First-principles data

Crystal; Symmetry; System; expt.; Functional; Remark; Magnetic moment [Bohr magnetons per atom]
Co2RuNi; Cmmm; -; -; GGA-PBEsol; -; 0.82
Mg3Mn4O7; Immm; -2.4% biaxial strain in the (100) plane; -; GGA-PBEsol; -; 1.30
rhombohedral LiCr₃Ag₄O₈; R-3m; -; -; r²SCAN; -; 0.44
trigonal CrCdSTe; P3m1; +1% uniaxial deformation along [1-100]; -; GGA-PBEsol; -; 0.87
trigonal AuCrS₂; P-3m1; -; -; GGA-PBE; -; 0.75
L12 FePt3; Pm-3m; -; FePt3 (disordered fcc, Fm-3m): saturation moment per atom = 1 μB (disordered by cold working, low temperature); vdW-DF-C09; not the ground state; 1.05
monoclinic IrCo; Pm; (010) plane strained biaxially by -2%; -; GGA-PBE; -; 0.78
half-Heusler MnPtSn; F-43m; at 12 GPa; MnPtSn (C1b, F-43m) at ambient pressure: saturation moment per atom = 1.17 μB; GGA-PBE; -; 1.12
tetragonal CsNa₂Ni₂F₇; I4/mmm; -; -; PBE+U; -; 0.00
GdYbAl2O6; P-3m1; at 10 GPa; -; rSCAN; 4f moments left out; 0.70
wüstite (FeO); -; +3% uniaxial deformation along [111]; -; GGA-PBE; -; 2.00
rhombohedral FeNiSi₂O₆; R-3; (0001) plane strained biaxially by -1%; -; GGA-PBE; -; 0.60
rhombohedral Eu₂Hg₆Al₃; R-3c; -; -; PBE+U; -; 0.00
CoPd; R-3m; -; CoPd (alloy, Fm-3m): saturation moment per atom = 1.165 μB (magnetic induction); GGA-PBEsol; -; 1.07
orthorhombic Co₂HfSiGe; Pbcm; -; -; GGA-PBE; -; 0.00
orthorhombic Fe₇Pt; Cmmm; -; -; SCAN; -; 2.41
MnFePtNi9; P4mm; -0.8% biaxial strain in the (110) plane; -; GGA-PBE; -; 0.99
rhombohedral Li₃Ni₃TeO₈; R-3m; -; -; r²SCAN; -; 0.33
rhombohedral BiNiO₃; R3c; ferromagnetic configuration; -; RPBE; doubtful; 0.18
MgFeCr4O8; Imm2; -; -; PBE+U; -; 0.29
MnBr2; C2/m; at 4.5 GPa; -; WC; -; 0.00
hexagonal CoAl; P6₃/mmc; -; -; DFT-LDA; -; 0.05
monoclinic Fe₂CoPtB₄; Pm; -; -; GGA-PBEsol; -; 0.12
CoNiO2; R-3m; -; -; WC; -; 0.25
cubic Pb₂FeBiO₆; Fm-3m; pressurized to 5 GPa; -; r²SCAN; not the ground state; 0.32
cubic PbRuO₃; Pm-3m; -; -; PW91; -; 0.30
TaVS₂Se₂; -; isolated sheet, same cell size and shape as TaNbS₂Se₂; -; WC; -; 0.24
cubic MnRh₂Lu; Fm-3m; same cell size and shape as MnRh₂Ti; -; GGA-PBEsol; -; 1.03
Sr5NiSn3O12; P31m; -; -; PBE+U; -; 0.10
monoclinic Ag₂Co₂O₃; P2₁/c; -; -; PBE+U; -; 0.00
tetragonal LaVO₂S; P4/mmm; -; -; RPBE; not the ground state; 0.33
VNbS4; Cmmm; -; -; DFT-LDA; -; 0.04